Zn2Re2O7 (Fd-3m) | PET-OMat-S (machine-learned potential) | lowest optical phonon at the zone centre (negative if imaginary): -224.3 cm⁻¹
Al4NPAs2 (Cm) | DFT (PBE) | lowest optical phonon at the zone centre (negative if imaginary): 76.71 cm⁻¹
AgTaO3 (R-3c) | DFT (PBEsol) (remark: doubtful) | lowest optical phonon at the zone centre (negative if imaginary): 56.43 cm⁻¹
Li2ZnOSe (P4/mmm), +1.2% uniaxial strain along [100] | MACE-MPA-0 (machine-learned potential) | lowest optical phonon at the zone centre (negative if imaginary): -95.49 cm⁻¹
GaAl2N3 (P63mc) | r2SCAN meta-GGA | lowest optical phonon at the zone centre (negative if imaginary): 92.62 cm⁻¹ | mean electronic relative permittivity: 4.565 | long-wavelength refractive index (mean over directions): 2.136 | birefringence (extraordinary less ordinary index): 0.037; vs observed: GaAl2N3 (alloy, P63mc): refractive index = 2.211 (film, along c, prism coupling at 632.8 nm)
ordered AlAs0.5Sb0.5 (R3m) | DFT (PBE) | lowest optical phonon at the zone centre (negative if imaginary): 59.99 cm⁻¹
LaB6 (Pm-3m) | WC | lowest optical phonon at the zone centre (negative if imaginary): 187.2 cm⁻¹
ordered Ge0.625Si0.375 (P3m1) | Tersoff (force field) | lowest optical phonon at the zone centre (negative if imaginary): 73.83 cm⁻¹